First-principles data

Within r2SCAN meta-GGA, ZrNi6Zn5 [P2/m] is found to have a volume per atom of 12 Å³/atom.
Within r2SCAN meta-GGA, AgAu6 [R-3] is found to have a volume per atom of 18 Å³/atom.
Within r2SCAN meta-GGA, Ti8GaSi2 [C2/m] is found to have a volume per atom of 16 Å³/atom.
Within r2SCAN meta-GGA, Ti4V9 [R-3m] is found to have a volume per atom of 15 Å³/atom.
YGe [I41/amd] was studied in r2SCAN meta-GGA, where its volume per atom equals 23 Å³/atom.
CuCo2FeCr8S16 [R3m] was studied in r2SCAN meta-GGA, where its volume per atom equals 17 Å³/atom.
Within r2SCAN meta-GGA, SrPdIn [C2/m] is found to have a volume per atom of 27 Å³/atom.
AuP3 [Pmmn] was studied in r2SCAN meta-GGA, where its volume per atom equals 19 Å³/atom.
TiNi [I4/mmm] was studied in r2SCAN meta-GGA, where its volume per atom equals 13 Å³/atom. As measured, TiNi (P21/m) has a volume of 13.70 Å³/atom (diffraction).
Within r2SCAN+rVV10, Ag3Cl4F [Cc] is found to have a volume per atom of 22 Å³/atom.
Within r2SCAN meta-GGA, NaC2O2 [P21/c] is found to have a volume per atom of 12 Å³/atom.
C2H8Co2O8P2 [P21/c] was studied in r2SCAN+rVV10, where its volume per atom equals 9 Å³/atom. Measurements on it find a volume of 9.31 Å³/atom (293 K, diffraction).
Within r2SCAN+rVV10, RbCu2I2Br [P21/m] is found to have a volume per atom of 31 Å³/atom.
Within r2SCAN meta-GGA, Y2Pd5Ga5 [Pmmm] is found to have a volume per atom of 17 Å³/atom.
Within r2SCAN+rVV10, TaSe2 [Pm] is found to have a volume per atom of 22 Å³/atom. Experiment gives TaSe2 (P63/mmc) a volume of 21.67 Å³/atom (diffraction).
NaPbTi2O6 [C2/c] was studied in r2SCAN meta-GGA, where its volume per atom equals 15 Å³/atom.
Within r2SCAN meta-GGA, HfRh2Cu [Fm-3m] is found to have a volume per atom of 15 Å³/atom.
Within r2SCAN+rVV10, Cu2CdI2Br2 [P2] is found to have a volume per atom of 29 Å³/atom.
Within r2SCAN+rVV10, Rb3Y2PaS6 [C2/m] is found to have a volume per atom of 27 Å³/atom.
TaV2Al [P4/mmm] was studied in r2SCAN meta-GGA, where its volume per atom equals 15 Å³/atom.
Within r2SCAN+rVV10, Rb2NaIrBr6 [P-3m1] is found to have a volume per atom of 31 Å³/atom.
Within r2SCAN meta-GGA, BaMgGa2Sn2 [P-3m1] is found to have a volume per atom of 27 Å³/atom.
CaEu2(BO3)2 [C2/m] was studied in r2SCAN meta-GGA, where its volume per atom equals 12 Å³/atom.
Within r2SCAN meta-GGA, Ba2Ca3Ag4 [P21/c] is found to have a volume per atom of 32 Å³/atom.
RbMnPuO6 [P312] was studied in r2SCAN meta-GGA, where its volume per atom equals 16 Å³/atom.
MoPd12Zn3 [P4/mmm] was studied in r2SCAN meta-GGA, where its volume per atom equals 15 Å³/atom.
Within r2SCAN meta-GGA, LaScNi2Al4 [Amm2] is found to have a volume per atom of 18 Å³/atom.
Ni12CuGa3 [P4/mmm] was studied in r2SCAN meta-GGA, where its volume per atom equals 11 Å³/atom.
C12H14Cl2O5S [P-1] was studied in r2SCAN+rVV10, where its volume per atom equals 10 Å³/atom.
Within r2SCAN+rVV10, Y10SiSb5 [Pmc21] is found to have a volume per atom of 27 Å³/atom.
Within r2SCAN meta-GGA, LiSrAuS2 [P2/c] is found to have a volume per atom of 23 Å³/atom.
Within r2SCAN meta-GGA, TlGaF4 [C2/c] is found to have a volume per atom of 14 Å³/atom.